CuAu-I ordered InGaAs2
functional: WC
remark: doubtful: it includes the strain energy of another functional's geometry
energy difference ΔE with respect to the P3m1 phase: -18.67 meV per atom

ferroelectric LiNbO3 (R3c, #161)
functional: PBE0@PBE
calculated min. direct gap: 6.188 eV
experimental value: smallest direct gap 4.0 eV (single crystal, 298 K, direct transition)

Ge1 Hf1 O4 (Cmmm, #65)
functional: PBE
electron effective mass: 0.32 m_e

Ga8 N2 P5 Sb1 (R3m, #160)
functional: PET-OMAD-S (machine-learned potential)
volume per atom: 18.7 Å³/atom

Pb2Si3C3Sn2 (R3m)
functional: PBEsol
density of states N(E) averaged over approximately EF ± 0.2 eV: 0.222 states/eV per atom

rock-salt ScN, biaxially strained by +1.5% in the (001) plane
functional: PW91
calculated E_gap: 0.00 eV
experimental value: unstrained ScN (rock salt, Fm-3m): band gap 1.2 eV (ARPES)

YbReMnSb2 (P3m1), +0.75% uniaxial strain along [0001]
functional: PBE
remark: 4f levels left out
calculated E_gap: 0.00 eV

cubic TiO2 (Fm-3m, #225)
functional: LDA
harmonic average of the effective mass of holes over crystal directions: 0.575 m_e
experimental value: TiO2 (anatase, I41/amd): hole mass 0.8 m_e

praseodymium nickel carbide Pr2NiC4 (Ibam, #72)
functional: PBE
volume per atom: 14.8 Å³/atom

calcium silver germanide CaAgGe (P-62m, #189)
functional: PET-OMAD-S (machine-learned potential)
remark: without LO-TO splitting
highest Γ-point phonon frequency: 218 1/cm

hafnium titanium niobium nitride Hf2TiNbN4 (R3m, #160), +2% (0001) biaxial strain, out-of-plane dimension fixed
functional: PBEsol
remark: doubtful
strain energy: 16.75 meV per atom

As2 Ga1 In2 P1 (Cm, #8), biaxially strained by +2% in the (001) plane
functional: PBEsol
remark: without LO-TO splitting
highest Γ-point phonon frequency: 325 1/cm

strontium gallium aluminum silicide SrGaAl2Si (P-3m1, #164), uniaxial strain ∥ [1-100]: +2%
functional: PBEsol+D3(BJ)
volume per atom: 22.2 Å³/atom

cesium silver oxide CsAg3O2 (P-3m1, #164), biaxially strained by -0.8% in the (0001) plane
functional: PBEsol
strain energy: 0.605 meV per atom
mean in-plane normal stress in the tension-positive convention: -0.428 GPa

rock-salt CsCl
functional: PBEsol
calculated E_gap: 4.90 eV
experimental value: CsCl (Pm-3m): band gap 8.3 eV

NaCl-type MgTe
functional: LDA
volume per atom: 25.9 Å³/atom
experimental value: MgTe (P63mc): volume 32.42 Å³/atom (diffraction)